DFT results

With GGA-PBEsol, we obtain for a slab model of the (0001) surface of La (around 12 angstroms thick, outermost lanthanum swapped out for samarium) an E_vac − EF of 2.97 eV.
With SevenNet-0 (machine-learned potential), we obtain for a neutral I vacancy in matlockite-type BaFI (relative to the pure elements, supercell of 24 atoms) (remark: doubtful: it relaxed to a cell whose proportions differ from the given one's by over 8%) a formation enthalpy of 1.96 eV.
With rSCAN, we obtain for high tridymite (SiO2) (remark: doubtful: it includes the strain energy of another functional's geometry) a ΔHf of -3.05 eV atom⁻¹. Experimentally, SiO2 (cristobalite) has a formation enthalpy of -909.5 kJ/mol (298 K, marked uncertain).
Calculations on I substituting for Te (site 2 of 2) in Sn2SSeTe2 (space group P3m1) (1 in 8) with PBE+D3(BJ) yield an a of 3.942 Å, a cell length c of 12.33 Å, an average distance from the impurity site to the 3 nearest atoms of 3.102 Å and an atomic volume change ΔΩ/Ω0 of 1.297 %.
Calculations on the (0001) surface of trigonal Te (space group P3121) (11.9 Å film) with HSEsol yield a computed bandgap energy of 0.28 eV. Experiment gives bulk Te (P3121) a band gap of 0.33 eV.
Calculations on a neutral P-on-Hf antisite in TiP-type HfP (space group P63/mmc) (32-atom cell) with GGA-PBEsol yield an average DOS within approximately ±0.4 eV of the Fermi level of 0.279 states/eV per atom.
With PET-OMat-S+D3(BJ) (machine-learned potential), we obtain for an atomically thin sheet of MoSeTe (space group P6_3mc) (number of layers: 3) a cleavage energy of 0.62 J m-2.
Calculations on an As dopant on a Se site (site 3 of 4) in ordered ZnS0.25Se0.75 (space group Cm) (x_As = 8.33%) with r²SCAN yield an a of 13.74 Å, a unit cell dimension b of 7.852 Å, a cell length c of 6.881 Å, an average distance from the impurity site to the 4 nearest atoms of 2.402 Å and an atomic volume change ΔΩ/Ω0 of -0.152 %.
With DFT-LDA, we obtain for rock-salt PbSe (space group Fm-3m) an atomic volume of 27.5 Å3/atom. In the lab, it shows a volume of 28.45 Å³/atom (120 K, diffraction).
With GGA-PBEsol, we obtain for the (100) surface plane of Mn2Sb (manganese antimonide) (space group P4/nmm) (9.7-Å-thick slab) (remark: not the ground state) an E_vac − EF of 4.26 eV.
With PET-OMat-S (machine-learned potential), we obtain for AgCuAs2Te2 (space group Pmn2_1) a lowest q = 0 optical phonon frequency ν_opt (minus sign if imaginary) of 19.55 cm⁻¹.
With GGA-PBE, we obtain for MgCdTe2 (space group R3m) an a of 4.648 Å and a cell length c of 22.69 Å.